Computed values

[DD-r2SCANH with spin-orbit coupling] CsAsO3 [#114]: excess of the smallest direct bandgap over the fundamental bandgap at the DD-r2SCANH level = 0.00 eV
[DFT (r2SCAN)] TaRhSmNaO6 [#11] (remark: 4f levels left out): calculated band gap = 1.1 eV
[phonons alone in r2SCAN, at 300 K] Al3CuNi [#156]: electron λ_mfp (300 K, r2SCAN, any SOC correction applied) = 31.3 nm, resistivity due to phonon scattering at room temperature, calculated with the r2SCAN functional and any correction for spin-orbit interaction = 4.98 uOhm cm
[DFT (r2SCAN)] ilmenite-type magnesium metagermanate [#148]: calculated direct band gap = 5.00 eV; vs observed: MgGeO3 (Pbca): optical gap 5.68 eV (polycrystal, 295 K, diffuse reflectance)
[r2SCAN+U] Mn2BiO5 [#55]: mean atomic volume = 12 Å^3/atom; vs observed: volume 11.59 Å³/atom (diffraction)
[DFT (r2SCAN)] MoO3 (molybdenum trioxide) [#197]: shear modulus μ = 32 GPa, Young's modulus of elasticity = 76 GPa
[Boltzmann equation in the hybrid HSE06+D3] V2O5 (vanadium pentoxide) [#62], temperature: 300: average κ_L at room temperature (HSE06, BTE) = 4.36 W m-1 K-1, lowest principal lattice thermal conductivity (LTC) at room temperature from an HSE06 phonon BTE calculation = 1.45 W m-1 K-1, ratio of largest to smallest principal lattice thermal conductivity at room temperature from the phonon Boltzmann equation at the HSE06 level = 5.78, mean relative phonon linewidth at room temperature (BTE, HSE06) = 2.45 %, off-diagonal share of the lattice thermal conductivity at room temperature in an HSE06 BTE calculation = 8.15 %; vs observed: V2O5 (Pmmn): thermal conductivity 4.4 W/(m K) (298 K)
[DFT (r2SCAN)] ordered Hg0.5Zn0.5SiAs2 [#82]: net magnetization = 0.0 μB per atom
[hybrid DFT (HSE06)] AgInGa2As2S2 [Pmm2]: formation energy per atom = -0.5 eV per atom
[DFT (r2SCAN)] 3R-CaSi2 [R-3m], spin-orbit: if heavy: ρ_ph(300 K) along the best-conducting direction (r2SCAN, SOC-corrected where applicable) = 31.87 uOhm cm, ratio of worst-direction to best-direction resistivity in r2SCAN, after any SOC correction = 1.49, phonon-limited resistivity at 77 K from the Ziman formula (r2SCAN, including any spin-orbit correction) = 3.44 uOhm cm, temperature coefficient of the phonon-limited resistivity at room temperature (r2SCAN, with any spin-orbit correction) = 0.409 % per K, Drude relaxation time at room temperature = 27.7 fs, ħω_p (r²SCAN) = 2.08 eV
[r2SCAN+rVV10] FeTeSe [#31], (012) slab, without spin polarization (remark: may be polar): γ_surf = 1.1 J/m^2
[HSE06+D3] GaAlSb2 [R3m]: mean atomic volume = 28 Å^3/atom
[DFT (r2SCAN)] AlBO3 (aluminum orthoborate) [#61], without spin polarization: calculated direct band gap = 7.30 eV
[DFT (r2SCAN)] RuThLaNaAsO2Te [#129]: mean atomic volume = 20 Å^3/atom
[rev-vdW-DF2] HfSe4 [P21/m]: net magnetization = 0.0 μB per atom
[r2SCAN+U+rVV10] TiF4 (titanium tetrafluoride) [#139], without spin polarization: formation energy per atom = -3.5 eV per atom; vs observed: TiF4 (amorphous): formation enthalpy -1649 kJ/mol